Computed values

chalcopyrite MgP2Sn, +1.2% [110] uniaxial strain by SevenNet-l3i5 (machine-learned potential) → cell volume per atom 26 Å^3/atom
RhAl7 [P4/mmm] by r2SCAN-L → cell volume per atom 15 Å^3/atom
C2GeMg3N6 [C2/m, #12] by r2SCAN → cell volume per atom 12 Å^3/atom
GaRhS [Pmn21, #31], +2% [010] uniaxial strain by AM05 → cell volume per atom 16 Å^3/atom
CdO6Sn2Zn [R3, #146] by r2SCAN+D3(BJ) → cell volume per atom 12 Å^3/atom
CoIr [Fddd, #70] by r2SCAN+rVV10 → cell volume per atom 12 Å^3/atom
Ga2NiRh3 [P-3m1, #164] by PBEsol → cell volume per atom 13 Å^3/atom
RhRu6Ti [Fm-3m, #225] by r2SCAN → cell volume per atom 14 Å^3/atom
Li2ClBr [P-4m2] by PET-OMAD-S (machine-learned potential) → cell volume per atom 22 Å^3/atom
ZrGeO4 [I41/a] by r2SCAN → cell volume per atom 10 Å^3/atom; vs expt.: volume 10.41 Å³/atom (diffraction)
HfW2O8 [P-3m1] by LDA (remark: doubtful: it relaxed to a cell whose proportions differ from the given one's by over 8%) → cell volume per atom 15 Å^3/atom
SrMg2InGe [I4mm] by LDA → cell volume per atom 24 Å^3/atom
Fr2I6KSc [Fm-3m, #225] by PBEsol → cell volume per atom 46 Å^3/atom
Zn2Al [C2/m] by r2SCAN+SOC → cell volume per atom 15 Å^3/atom
Ni2Sc2Sn [Immm, #71] by r2SCAN → cell volume per atom 17 Å^3/atom; vs expt.: Ni2Sc2Sn (P4/mbm): volume 17.00 Å³/atom (diffraction)
Li2HgPbTe4 [I-42m] by PBEsol → cell volume per atom 33 Å^3/atom